DFT results

We ran PET-OMat-S (machine-learned potential) on Sr2AgBi (Pm-3m) and found that its V/N is 33 Å^3/atom. We ran HSE06 on GeSe (Pm-3m) and found that its DOS within ~0.2 eV of EF is 0.477 states/eV per atom and its Fermi-surface average of vF is 8.226 10⁵ m/s. When Au2ZnGeS4 (Pmn21) is calculated with PET-OMat-S (machine-learned potential), the V/N is 23 Å^3/atom. We ran PBEsol on PbZrO3 (R-3) and found that its theoretical band gap is 2.8 eV. We ran r2SCAN on ordered Hg0.2Zn0.8S0.4Se0.6 (R3m) (-2.4% (10-10) biaxial strain, out-of-plane dimension fixed) and found that its theoretical band gap is 1.4 eV. We ran BEEF-vdW on CuAg3Hg2Si2S8 (P1) (at 1 GPa) and found that its average electron effective mass is 0.18 m_0. When ordered GaTe0.5S0.5 (P3m1) (P3m1 ordered phase, 17% dissimilar pairs) is calculated with PET-OMAD-S+D3(BJ) (machine-learned potential), the V/N is 24 Å^3/atom. We ran r2SCAN on Mn4Fe3Ni (Fmmm) and found that its net magnetic moment μ is 1.7 Bohr magnetons per atom. When NiCo6Al (P4/mmm) is calculated with r²SCAN+rVV10, the net magnetic moment μ is 1.4 Bohr magnetons per atom. We ran r2SCAN on MgV2O4 (Cmcm) (spin-polarized, FM) and found that its net magnetic moment μ is 0.6 Bohr magnetons per atom. When C10H8N2 (P21/c) (under an applied pressure of 1.5 GPa) is calculated with HSE06+D3, the unit-cell parameter a is 3.748 Å, the length of lattice vector b is 9.060 Å, the lattice parameter c is 11.10 Å, the ρ_calc is 1.376 g/cm³, the avg. NN distance rNN is 1.161 Å and the shortest bond length from N to its first coordination sphere is 1.168 Å. When C10H8N2 (P21/c) is measured, a = 3.975, b = 9.263, c = 11.591 Å (100 K, diffraction, on the paper's own axes). When Pb3STe2 (P-3m1) is calculated with HISS, the theoretical direct gap Eg,dir is 1.182 eV.